First-principles data

Crystal & Symmetry & System & Method & Remark & Result & observed \\
\hline
omega-tungsten diboride & - & - & DFT-r2SCAN & - & lattice constant a 3.012 Å; lattice constant c 13.98 Å & a = 2.985, c = 13.878 Å (W2B5 type, arc-melted, X-ray powder diffraction) \\
Ba$_{2}$O$_{6}$TiZr & #225 & neutral vacant barium site, 40-atom cell, μ$_{i}$ = μ$_{i}$(pure element) & r2SCAN+rVV10 & - & defect formation energy 10.05 eV & - \\
InGa4Sb5 & Cm & - & PBE0 & - & calculated widest gap near the Fermi level 1.262 eV; calculated gap between filled and empty levels 1.262 eV & - \\
ReO3-type molybdenum trioxide & #221 & - & DFT-PBEsol & - & volume 13.6 Å³/atom & MoO3 (Pnma): volume 12.69 Å³/atom (diffraction) \\
C$_{2}$Hf$_{5}$N$_{3}$ & #12 & neutral boron interstitial, 30-atom cell, μ$_{i}$ = μ$_{i}$(pure element) & MACE-MPA-0 (machine-learned potential) & - & defect formation energy 3.33 eV & - \\
tungsten diselenide & - & neutral vacant tungsten site in a sheet, cell size N$_{atoms}$ = 36 & DFT-PBE & doubtful: the moment doesn't fit the electron count, so bands are partly filled on this k-mesh & net spin moment of the cell 1.5 μB; largest spin moment on one atom 0.082 μB & - \\
GeBiSbTe4 & R3m, rhombohedral & neutral tellurium antisite on the antimony site (Te_Sb), 28-atom cell, from the pure elements & DFT (LDA) & - & defect formation energy 0.82 eV & - \\
GeSi2C2Sn & Cm & (010) surface, 6.9 Å film & optB86b-vdW & doubtful: it includes the strain energy of another functional's geometry & surface energy 1.42 J/m2 & - \\
vanadium(III) oxyfluoride & #59 & 2D sheet, 2 layers thick & PBE+D3(BJ) & - & work function 5.47 eV & - \\
AgCs$_{6}$CuO$_{2}$ & #187 & - & PBE0 & - & calculated band gap 3.03 eV & - \\
CdPt$_{2}$Sr$_{2}$ (100) & #71 & 9.1 Å thin film & CHGNet 0.3.0 (machine-learned potential) & - & surface energy 0.52 J/m2 & - \\
Zr2SiGe & Pmmm & - & DFT-PBE & - & density of states within about 0.4 eV of the Fermi level 0.492 states/eV per atom & - \\
GaAl5N6 & Cm & O substituting for N (site 2 of 6), 1 in 18 & DFT-PBEsol & doubtful: it includes the strain energy of another functional's geometry & substitution energy 0.02 eV & - \\
LiNbO3 & C2/c & - & DFT-r2SCAN & - & energy of formation -2.74 eV/atom & LiNbO3 (rhombohedral, R3c): formation enthalpy -1342 kJ/mol, or -2.782 eV/atom (powder, 298 K, oxide melt solution calorimetry with thermochemical cycle) \\
Ga$_{2}$InPSb$_{2}$ (100) & #119 & 6.4 Å thin film & PBEsol+D3(BJ) & doubtful: it includes the strain energy of another functional's geometry & surface energy 0.82 J/m2 & - \\
NiCu & Pm-3m & Ge substituting for Cu, 25% Ge & LDA (VWN) & - & density of states within about 0.4 eV of the Fermi level 0.603 states/eV per atom & - \\